Calculated properties

Pb4 Se2 Sn1 Te3 (space group Imm2), (100) surface plane, 8.9 Å thick layer by HSE06 -> E_surf 0.18 J/m2
Al3 As1 In1 Sb3 (space group P1) by PBEsol -> theoretical largest eigenvalue gap in the neighborhood of the Fermi level 0.339 eV, theoretical E_LUMO − E_HOMO 0.339 eV
scandium oxybromide, neutral Br vacancy in a sheet, 24-atom host supercell by TASK -> theoretical largest eigenvalue gap in the neighborhood of the Fermi level 3.319 eV, theoretical E_LUMO − E_HOMO 0.985 eV
Ga1 Pd1 Y2 (space group P4/mmm), (110) surface plane, 12.4 Å thick layer by WC (remark: doubtful: it includes the strain energy of another functional's geometry) -> E_surf 1.19 J/m2
inverse trirutile Cr2WO6, (100) surface plane, 9.1 Å thick layer by HSE06 (remark: not the ground state) -> E_surf 1.33 J/m2
Hg1 K2 Te2 (space group C2/m), (010) surface plane, 10.6 Å thick layer by HISS -> theoretical lowest direct bandgap 2.785 eV
K2TeI4 (space group I4/mmm) by PBEsol+D3 -> formation energy per atom -1.27 eV per atom
Fe8 Ga1 Ge2 Sn5 (space group I4/mmm) by MACE-MPA-0 (machine-learned potential) -> incompressibility 64 GPa
Pt8 V1 (space group I4/mmm), (110) surface plane, 17.6 Å thick layer by HSEsol -> theoretical energy gap 0.00 eV
TaMo3 (space group Fm-3m), (110) surface, 13.4 Å film by HSE06 (remark: doubtful: it includes the strain energy of another functional's geometry) -> E_surf 3.19 J/m2
Au1 Ba2 F1 O2 (space group R-3m) by PBEsol -> elastic modulus C44 11.14 GPa, Hill-averaged Poisson ratio 0.392, longitudinal wave speed c_L in a polycrystal 3.063 km/s, S-wave velocity of the polycrystalline material 1.290 km/s, θ_D from elastic constants 155.3 K
Sr5 Zn2 (space group C2/c) by r2SCAN -> N(E) within ~0.4 eV of E_F 1.118 states/eV per atom
Co1 Ir3 Ru1 (space group C2/m), (100) surface plane, 9.7 Å thick layer by vdW-DF2 -> N(E) within ~0.2 eV of E_F 1.185 states/eV per atom, spin polarization near the Fermi level -3.43 %, largest local spin magnetic moment μ_spin 1.615 μB
Cd1 Cu1 Na1 S2 (space group P3m1), Al dopant on a Cd site, 1 out of 9 by optB88-vdW (remark: doubtful: it includes the strain energy of another functional's geometry) -> substitutional energy -0.37 eV
Sr2PdGa3 (space group P-6m2), neutral H interstitial, 24-atom cell, from the pure elements by PBEsol -> E_f -0.28 eV
Co1 Ge3 La1 (space group I4mm), In dopant on a Ge site (5-fold site), 1 out of 15 by PBEsol -> substitutional energy 0.88 eV
Mo1 S2 Se2 Ti1 (space group P3m1) by r2SCAN+D3(BJ) -> a-axis length 3.313 Å, unit cell dimension c 12.51 Å
Al11 Ca1 Rh1 (space group P-1), neutral C interstitial, 26-atom cell, chemical potentials of the pure elements by PET-MAD-S 1.6 (machine-learned potential) -> E_f 0.39 eV
Cs2 P2 Pt1 (space group C2/c), Se dopant on a P site, 1 out of 12 by PBEsol -> theoretical largest eigenvalue gap in the neighborhood of the Fermi level 0.342 eV, theoretical E_LUMO − E_HOMO 0.142 eV
As2 Ca1 Cu6 (space group P4/mmm), neutral Cu vacancy (14-fold site), 36-atom cell, chemical potentials of the pure elements by MACE-MPA-0 (machine-learned potential) -> E_f 0.93 eV
In1 Sb1 Se1 (space group Cm), 2D sheet, 2-layer-thick film by r2SCAN+D3(BJ) (remark: doubtful) -> ionization potential 4.90 eV
Pt6 Sb1 Zn1 (space group P4/mmm), neutral Pt vacancy (next to 8 Pt, 2 Sb and 2 Zn), 32-atom host supercell by PBEsol -> N(E) within ~0.4 eV of E_F 0.491 states/eV per atom
N2 P1 U2 (space group P-3m1) by HISS -> magnetic moment 0.60 μB per atom
As1 Cd4 P2 Rb1 (space group R-3m) by WC -> elastic modulus C33 64.62 GPa, elastic modulus C44 22.61 GPa, Hill-averaged Poisson ratio 0.292
O8 Ta2 Zn3 (space group C2/c) by AM05 -> theoretical largest eigenvalue gap in the neighborhood of the Fermi level 3.642 eV, theoretical E_LUMO − E_HOMO 3.642 eV; vs measured: band gap 4.5 eV (powder, UV-Vis diffuse reflectance)
Al1 In1 N4 Sc2 (space group R3m) by HSE06 -> theoretical largest eigenvalue gap in the neighborhood of the Fermi level 2.065 eV, theoretical E_LUMO − E_HOMO 2.065 eV
Au1 Cu2 In1 Sn4 (space group P-3m1) by PET-OMAD-S (machine-learned potential) -> V/N 21.5 A^3/atom
Fe7Ir (space group I4/mmm) by optB86b-vdW -> N(E) within ~0.4 eV of E_F 0.942 states/eV per atom, spin polarization near the Fermi level 15.11 %, largest local spin magnetic moment μ_spin 2.395 μB
Ga2GeBi (space group I-42d), (110) surface, 10.6 Å film by HISS (remark: doubtful: it includes the strain energy of another functional's geometry) -> E_surf 0.45 J/m2
Ga5 Ge6 O30 Sc7 (space group P1) by r2SCAN+rVV10 (remark: doubtful) -> harmonic mean of the directional hole effective masses 3.028 m₀
Cr2 Pt8 V1 (space group Immm), (001) surface plane, 5.8 Å thick layer by PBEsol -> N(E) within ~0.2 eV of E_F 0.866 states/eV per atom, spin polarization near the Fermi level 33.38 %, largest local spin magnetic moment μ_spin 2.842 μB
CaMgO2, (010) film, about 9 Å thick, with Zn for the outermost Mg by r2SCAN -> ionization potential 4.34 eV